compound  space group  case  experimental value  method  remark  result
Ba$_3$Ru$_2$O$_7$  I4/mmm  +2% [001] uniaxial strain  -  DFT (PBEsol)  doubtful  electronic DOS in a window of about ±0.4 eV centered on the Fermi energy 0.571 states/eV per atom; max. atomic spin moment m$_s$ 0.661 μ_B; uniaxial stress (tension positive) 2.952 GPa
CdSnO3  R32  -  -  r2SCAN meta-GGA  doubtful  direction-averaged hole mass m$_h$ (harmonic mean) 1.661 m_0
Cu$_2$AlGaS$_4$  I$\bar{4}$  -  -  DFT-LDA  -  direction-averaged hole mass m$_h$ (harmonic mean) 0.450 m_0
Na$_5$MnO$_4$  Pmn2$_1$  ferromagnetic configuration  -  DFT (PBE)  -  lattice parameter a 7.835 Å; unit-cell edge length b 6.051 Å; length of lattice vector c 5.864 Å; volumetric mass density 2.794 g/cm^3; average distance from each atom to its closest neighbor 2.110 Å
lanthanum yttriate  P$\bar{3}$m1  under biaxial strain of +1% in the (10$\bar{1}$0) plane  -  DFT (PBEsol)  -  strain energy 0.948 meV/atom; average in-plane stress (tensile positive) 1.033 GPa
BaSrHgAs$_2$  P3m1  +4.5% [1$\bar{1}$00] uniaxial strain  -  DFT (PBEsol)  -  strain energy 7.666 meV/atom; uniaxial stress (tension positive) 1.837 GPa
ScNbNi$_2$  Pm  +2.4% strain along the [100] axis, no transverse cell relaxation  -  DFT (PBEsol)  -  electronic DOS in a window of about ±0.2 eV centered on the Fermi energy 0.807 states/eV per atom; mean magnitude of the group velocity on the Fermi surface 1.940 10⁵ m/s; strain energy 3.833 meV/atom; uniaxial stress (tension positive) 3.555 GPa
RuNi$_3$Si$_8$  Cmmm  -  -  GFN1-xTB (tight binding)  -  mean atomic volume 15 Å³/atom
Ta$_2$NbMoCo$_8$  P3m1  under biaxial strain of +0.8% in the (0001) plane  -  DFT (PBE)  -  lattice parameter a 4.787 Å; length of lattice vector c 7.654 Å; volumetric mass density 11.18 g/cm^3; average distance from each atom to its closest neighbor 2.483 Å; shortest Nb nearest-neighbour distance 2.773 Å; longest Nb–X distance (X = first-shell neighbor) 2.969 Å
SiGe3N4O2  P1  -0.8% uniaxial strain along [010]  -  DFT (PBE)  -  longest Si–X distance (X = first-shell neighbor) 1.746 Å; mean lateral strain ε$_{lat}$ 0.180 %
HfWN  Cm  +1.12% [100]/[001] shear strain  -  DFT (PBE)  -  computed E$_g$ 0.0 eV
Bi3SbTe6  R3m  -0.5% biaxial strain in the (0001) plane  -  r2SCAN+D3(BJ)  -  out-of-plane strain normal to (0001) 0.568 %
wurtzite indium monoantimonide  P6$_3$mc  +3.6% [11$\bar{2}$0] uniaxial strain  -  DFT (PBE)  -  strain energy 6.971 meV/atom; uniaxial stress (tension positive) 1.712 GPa
Cr$_2$MnFe  P4/mmm  -  -  LAK  -  electronic DOS in a window of about ±0.2 eV centered on the Fermi energy 0.924 states/eV per atom; electron spin polarization in an energy window around E$_F$ 37.57 %; max. atomic spin moment m$_s$ 2.600 μ_B
In4Ga2P3As3  Cm  -1.5% biaxial strain in the (001) plane, other dimensions held  -  optB86b-vdW  -  computed E$_g$ 0.4 eV
SrSc$_2$ZrO$_6$  Pmc2$_1$  -  -  rigid-ion Morse (force field)  -  lowest zone-center optical phonon frequency (negative if imaginary) 96.69 cm-1
paraelectric lithium metaniobate  -  -  LiNbO3 (R3c): optical gap 3.78 eV (single crystal, indirect, non-reduced crystal, optical absorption)  DFT (PBE)  -  computed E$_g$ 2.6 eV
Ge$_7$Si$_5$  P3m1  -  -  DFT (PBEsol)  -  mean atomic volume 22 Å³/atom
indium sesquioxide  P$\bar{3}$m1  -  In2O3 (cubic, Ia-3): band gap 2.8 eV  DFT (PBE)  -  computed E$_g$ 0.8 eV
hafnium titanate  I4$_1$/amd  -  HfTiO4 (Pbcn): static permittivity 33.3 (ceramic, quenched (high) form)  DFT (PBE)  -  static k value 28
BN  F-43m  at 1.5 GPa  -  revPBE  -  electron effective mass m* 0.39 m_0
Zr$_4$Ni$_3$As$_8$  P$\bar{4}$m2  -  -  DFT (PBE)  -  computed k-mesh bandgap (can be wider than the actual bandgap, values under 0.1 eV given as 0) 0.00 eV
ZrTiSe2Te2  P2/m  -0.8% biaxial strain in the (001) plane  -  PBE+D3(BJ)  -  electronic DOS in a window of about ±0.2 eV centered on the Fermi energy 0.303 states/eV per atom; strain energy 1.174 meV/atom; average in-plane stress (tensile positive) -0.690 GPa
sphalerite zinc telluride  -  -  band gap 2.26 eV  PBEsol+D3(BJ)  -  computed E$_g$ 1.4 eV
SnGe2SiO8  C2/m  +1% biaxial strain in the (001) plane  -  DFT-LDA  -  computed E$_g$ 1.7 eV
Li$_2$CuBi  Fm$\bar{3}$m  P = 16 GPa  -  AM05  -  electronic DOS in a window of about ±0.2 eV centered on the Fermi energy 0.274 states/eV per atom; mean magnitude of the group velocity on the Fermi surface 8.510 10⁵ m/s
InGaSe$_2$  -  sheet, under an in-plane biaxial strain of +1.5%  -  r2SCAN meta-GGA  doubtful  VBM depth below vacuum 6.0 eV
nickel  Fm$\bar{3}$m  -  bulk modulus 180 GPa (fcc, approximate value)  DFT (PBEsol)  -  compression modulus 227 GPa
Cd$_2$Zn$_2$S$_3$Se  P3m1  under biaxial strain of +1% in the (0001) plane  -  r2SCAN+rVV10  -  mean atomic volume 23 Å³/atom
TiMoTe$_4$  P2$_1$/m  under biaxial strain of +1.5% in the (001) plane  -  DFT-LDA  -  mean atomic volume 25 Å³/atom
Y$_2$ScAlO$_6$  P$\bar{6}$m2  under biaxial strain of -0.5% in the (0001) plane  -  MACE-MPA-0 (machine-learned potential)  -  strain energy 0.421 meV/atom; average in-plane stress (tensile positive) -1.044 GPa
BiNb$_2$SbS$_4$  P$\bar{3}$m1  under biaxial strain of +1% in the (0001) plane  -  DFT (PBE)  -  computed E$_g$ 0.0 eV